Within diffusion Monte Carlo on cohesion (with LDA's fixed nodes, against r2SCAN), MgSiF6 (R-3) is found to have a correction by diffusion Monte Carlo to the cohesive energy of 0.04 eV per atom.

HgCd4Te5 (R3m) was studied in HSE06, where its computed band gap equals 1.03 eV. Experimentally, HgCd4Te5 (alloy, F-43m) has a band gap of 1.05 eV (300 K, optical transmission).

Within r2SCAN+U, gamma-CuMoO4 (P-1) is found to have a shear modulus of 40 GPa and a Young's modulus of 104 GPa.

K3TeCl (Pnma) was studied in r2SCAN+rVV10, where its bulk modulus equals 15 GPa.

Within r2SCAN with spin-orbit coupling, by independent particles and with the shift to HSE06's gap, at long wavelengths, perovskite BiInO3 (Pna21) (gap: HSE06, wavelength: 589, thickness: 500) is found to have a long-wave refractive index by independent particles with spin-orbit coupling of 2.31 and a long-wave birefringence by independent particles with spin-orbit coupling of 0.081.

NdNiSn (Pnma) was studied in isotropic Eliashberg theory in r2SCAN, where its superconducting temperature by isotropic Eliashberg theory in r2SCAN equals 1.1 K.

Within G0W0 with spin-orbit coupling, In2AsP (P-4m2) is found to have a computed band gap of 0.83 eV.

ScB3O6 (Ibam) was studied in HSE06, where its computed least direct gap equals 5.86 eV.

Within r2SCAN, the (310) surface of Th3Si2 (P4/mbm) is found to have a surface energy of 1.42 J/m2.

Within r2SCAN, MgGa2 (P63/mmc) is found to have a bulk modulus of 61 GPa.

The (102) surface of Cd2OTe (I-42d) was studied in r2SCAN+rVV10, where its ionization potential equals 5.44 eV.

SnGe3Te4 (Pm-3m) was studied in HSE06, where its computed band gap equals 0.00 eV.

FeCo4Al (P3m1) was studied in r2SCAN, where its density equals 7.76 g/cm³, its energy above competing phases equals 35 meV/atom, its cohesive energy equals 4.75 eV/atom and its states at Fermi level equals 0.63 per eV per atom.

ZrNb3C4 (R-3m) (compare: mixture) was studied in LDA, where its volume in LDA equals 11.21 Å³ per atom and its formation energy in LDA equals -0.714 eV per atom.

GaAlP2 (P-4m2) was studied in AFQMC on cohesion (against r2SCAN), where its correction by AFQMC to the cohesive energy equals 0.10 eV per atom.

The (023) surface of Fe13Ge2 (P-1) was studied in r2SCAN, where its work function equals 4.70 eV.